Calculated properties

## KMn4As3 (P4/mmm)
r2SCAN+rVV10 results
cell volume per atom: 21 Å³/atom

## CaNiN2 (Pm)
r2SCAN meta-GGA results
cell volume per atom: 15 Å³/atom

## W9Se13S17 (P1)
r2SCAN+rVV10 results
cell volume per atom: 23 Å³/atom

## Rb2CuS2 (Immm)
r2SCANh results
cell volume per atom: 26 Å³/atom

## Cu5Te2F (P-3m1)
r2SCAN+rVV10 results
cell volume per atom: 18 Å³/atom

## TiSi2N4 (I-42d)
r2SCAN meta-GGA results
cell volume per atom: 10 Å³/atom

## GaTiO3 (C2/m)
r2SCAN+U results
cell volume per atom: 14 Å³/atom

## BiInNbTe5 (P21/m)
r2SCAN+rVV10 results
cell volume per atom: 32 Å³/atom

## CsCeCdSe3 (Cmcm)
r2SCAN+rVV10 results
cell volume per atom: 33 Å³/atom
measured: volume 32.91 Å³/atom (153 K, diffraction)

## Ba2SnO3 (P2_1/c)
r2SCAN+rVV10 results
cell volume per atom: 20 Å³/atom

## SrCoO2F (Pna2_1)
r2SCAN+U results
cell volume per atom: 12 Å³/atom

## Ba2Y2S5 (C2/m)
r2SCAN meta-GGA results
cell volume per atom: 30 Å³/atom

## Sr7LaSc2V6O24 (C2/m)
r2SCAN meta-GGA results
cell volume per atom: 12 Å³/atom

## NaNiO2 (C2/c)
r2SCAN meta-GGA results
cell volume per atom: 10 Å³/atom
measured: NaNiO2 (C2/m): volume 9.98 Å³/atom (diffraction)

## CsNaLaTaO5 (P4/nmm)
r2SCANh results
cell volume per atom: 16 Å³/atom

## YInTiO5 (C2/c)
r2SCAN meta-GGA results
cell volume per atom: 12 Å³/atom

## CuVF3 (F-43m)
r2SCAN+U results
cell volume per atom: 14 Å³/atom

## TaCoAs2 (Pnma)
r2SCAN+rVV10 results
cell volume per atom: 15 Å³/atom

## FeTa2Te6 (P4/mmm)
r2SCAN+rVV10 results
cell volume per atom: 26 Å³/atom

## TaMoMn2Fe2Al2 (R-3m)
r2SCAN meta-GGA results
cell volume per atom: 14 Å³/atom

## ZnMn3Ti2O8 (Imm2)
r2SCAN+U results
cell volume per atom: 11 Å³/atom

## CaNiScO4 (P2_1)
r2SCAN+U results
cell volume per atom: 11 Å³/atom

## HfMo2O5 (C2/c)
r2SCAN meta-GGA results
cell volume per atom: 11 Å³/atom

## GaMoO4 (I41/a)
r2SCAN meta-GGA results
cell volume per atom: 10 Å³/atom